Simulation summary

β-Si3N4 in P63/m, +2.25% uniaxial strain along [0001], other dimensions held by non-SCC DFTB (tight binding) (remark: without LO-TO splitting) => ω$_{max}$(Γ) 1086 cm⁻¹ [experiment: unstrained Si3N4 (P63/m): highest zone-centre phonon 1047 cm⁻¹ (Raman)]
rock-salt SiC in Fm-3m, +3.6% uniaxial strain along [111] by GFN1-xTB (tight binding) (remark: without LO-TO splitting) => ω$_{max}$(Γ) 262 cm⁻¹ [experiment: unstrained SiC (3-layer polytype, F-43m): highest zone-centre phonon 795 cm⁻¹ (Raman)]
ordered Si$_{0.5}$Ge$_{0.5}$ in Pmma by GFN1-xTB (tight binding) (remark: without LO-TO splitting) => ω$_{max}$(Γ) 434 cm⁻¹ [experiment: Si0.5Ge0.5 (diamond-type random alloy, Fd-3m): highest zone-centre phonon 490 cm⁻¹ (film, 300 K, Raman scattering)]
B3PAsSb in Cm by PET-OMat-S (machine-learned potential) (remark: without LO-TO splitting) => ω$_{max}$(Γ) 752 cm⁻¹
beta-copper(I) chloride, (0001)-plane biaxial strain: +0.5% by GFN1-xTB (tight binding) (remark: without LO-TO splitting) => ω$_{max}$(Γ) 254 cm⁻¹ [experiment: unstrained CuCl (F-43m): highest zone-centre phonon 173 cm⁻¹ (single crystal, 80 K, Raman)]
Na2AgBiSb2 in P-4m2 by PET-MAD-S 1.6 (machine-learned potential) (remark: doubtful: it relaxed to a cell whose proportions differ from the given one's by over 8%; without LO-TO splitting) => ω$_{max}$(Γ) 146 cm⁻¹
BiO$_6$Pb$_2$Sc in Fm$\bar{3}$m by AM05 (remark: without LO-TO splitting) => ω$_{max}$(Γ) 763 cm⁻¹
CKPTi$_2$ in P4mm, (110)-plane biaxial strain: -1.5% by MACE-MPA-0 (machine-learned potential) (remark: without LO-TO splitting) => ω$_{max}$(Γ) 430 cm⁻¹
SnSi3 in P-4m2, +1% biaxial strain in the (110) plane by GGA-PBEsol (remark: without LO-TO splitting) => ω$_{max}$(Γ) 448 cm⁻¹
Mg2GeSiN4 in I-4, at 2.5 GPa by GGA-PBEsol (remark: without LO-TO splitting) => ω$_{max}$(Γ) 819 cm⁻¹
GdIn$_2$Lu in Fm$\bar{3}$m by MACE-MPA-0 (machine-learned potential) (remark: without LO-TO splitting) => ω$_{max}$(Γ) 104 cm⁻¹
SnGeO4 in Cmmm, +1% biaxial strain in the (001) plane by rigid-ion Morse (force field) (remark: without LO-TO splitting) => ω$_{max}$(Γ) 894 cm⁻¹
CO$_6$Si$_2$ in C2 by MACE-MPA-0 (machine-learned potential) (remark: without LO-TO splitting) => ω$_{max}$(Γ) 1142 cm⁻¹
Co$_2$Mn$_3$O$_5$ in R$\bar{3}$m by CHGNet 0.3.0 (machine-learned potential) (remark: without LO-TO splitting) => ω$_{max}$(Γ) 358 cm⁻¹
L12 Fe$_3$Ga by GGA-PBE (remark: without LO-TO splitting) => ω$_{max}$(Γ) 286 cm⁻¹
rutile germanium dioxide in P4$_2$/mnm, under +2.25% shear between [100] and [001] by GGA-PBE (remark: without LO-TO splitting) => ω$_{max}$(Γ) 787 cm⁻¹ [experiment: unstrained GeO2 (rutile-type, P42/mnm): highest zone-centre phonon 873 cm⁻¹ (300 K, micro-Raman spectroscopy)]
FePt$_2$ in I4/mmm, in the FeNi$_2$ lattice by GGA-PBE (remark: without LO-TO splitting) => ω$_{max}$(Γ) 409 cm⁻¹
wurtzite indium nitride in P6$_3$mc by GGA-PBE (remark: without LO-TO splitting) => ω$_{max}$(Γ) 539 cm⁻¹ [experiment: InN (F-43m): highest zone-centre phonon 457 cm⁻¹ (film, Raman scattering)]
Pb2NbTiO6 in P4mm by MACE-MPA-0 (machine-learned potential) (remark: without LO-TO splitting) => ω$_{max}$(Γ) 601 cm⁻¹
1T-HfSe2 in P-3m1, +2% biaxial strain in the (0001) plane by PBE+D3(BJ) (remark: without LO-TO splitting) => ω$_{max}$(Γ) 210 cm⁻¹
ordered In$_{0.75}$Ga$_{0.25}$As in R3m, +1.6% biaxial strain in (0001), no Poisson relaxation by MACE-MPA-0 (machine-learned potential) (remark: without LO-TO splitting) => ω$_{max}$(Γ) 224 cm⁻¹
ordered NaTa$_{0.5}$Nb$_{0.5}$O$_3$ in R$\bar{3}$ by GGA-PBE (remark: without LO-TO splitting) => ω$_{max}$(Γ) 901 cm⁻¹
Mg$_2$P$_2$Pb in P$\bar{4}$m2 by PET-MAD-S 1.6 (machine-learned potential) (remark: without LO-TO splitting) => ω$_{max}$(Γ) 264 cm⁻¹
Ge$_5$Na in P$\bar{4}$2$_1$m by PET-OMat-S (machine-learned potential) (remark: without LO-TO splitting) => ω$_{max}$(Γ) 269 cm⁻¹
HfTiGe2 in Pmma by MACE-MPA-0 (machine-learned potential) (remark: without LO-TO splitting) => ω$_{max}$(Γ) 225 cm⁻¹
Al$_7$As$_2$P$_3$Sb$_2$ in R3m by SevenNet-0 (machine-learned potential) (remark: without LO-TO splitting) => ω$_{max}$(Γ) 417 cm⁻¹
Ca2TlTaO6 in P4/mmm by GGA-PBE (remark: without LO-TO splitting) => ω$_{max}$(Γ) 787 cm⁻¹
ordered ZnS$_{0.4}$Se$_{0.2}$Te$_{0.4}$ in I$\bar{4}$m2 by Stillinger-Weber (force field) (remark: without LO-TO splitting) => ω$_{max}$(Γ) 425 cm⁻¹
CMoNZr in P4/mmm by PET-OMAD-S (machine-learned potential) (remark: without LO-TO splitting) => ω$_{max}$(Γ) 569 cm⁻¹
CGe$_7$ in P3m1 by GFN1-xTB (tight binding) (remark: without LO-TO splitting) => ω$_{max}$(Γ) 509 cm⁻¹
CrFe$_3$ in R$\bar{3}$m by PET-OMat-S (machine-learned potential) (remark: not the ground state; without LO-TO splitting) => ω$_{max}$(Γ) 244 cm⁻¹
Hg2SeTe in P-4m2, on the lattice of Cd2SeTe by rev-vdW-DF2 (remark: without LO-TO splitting) => ω$_{max}$(Γ) 152 cm⁻¹